First-principles data

formula & space group & system & theory & remark & result & experiment \\
\hline
In$_{3}$Cu$_{7}$ & C2, monoclinic & - & GGA-PBE & - & energy of formation 0.07 eV per atom & In3Cu7 (δ, P-1): formation enthalpy -85 kJ/mol \\
TaWMo6 & Pm & +1% biaxial strain in the (001) plane, other dimensions held & EAM (force field) & - & energy relative to the unstrained cell 5.843 meV/atom; mean in-plane stress, positive in tension 5.725 GPa & - \\
Sc3AlSi & Pm-3m & - & GGA-PBE & - & bulk modulus 62 GPa & - \\
KInSe2 & I-42d & +2% biaxial strain in the (001) plane & PBEsol+D3(BJ) & - & calculated band gap 1.21 eV & KInSe2 (C2/c): optical gap 2.71 eV (at an unstated temperature, from a Tauc plot of absorption, on a film) \\
NbBiSe$_{4}$ & - & two-dimensional crystal & GGA-PBE & - & work function 5.74 eV & - \\
MoTaSe$_{4}$ & P-6m2, hexagonal & biaxially strained by +2% in the (0001) plane & PBE+D3(BJ) & - & density of states within about 0.2 eV of the Fermi level 0.429 states/eV per atom; energy relative to the unstrained cell 10.03 meV/atom; mean in-plane stress, positive in tension 3.933 GPa & - \\
2H-tungsten(IV) selenide & P6$_{3}$/mmc, hexagonal & biaxially strained by +1% in the (0001) plane & PBE+D3(BJ) & without LO-TO splitting & top optical phonon 303 cm⁻¹ & unstrained WSe2 (P63/mmc): highest zone-centre phonon 310 cm⁻¹ (resonant Raman scattering) \\
TiWSi4 & F222 & - & GGA-PBE & doubtful: it includes the strain energy of another functional's geometry & energy of formation -0.42 eV per atom & - \\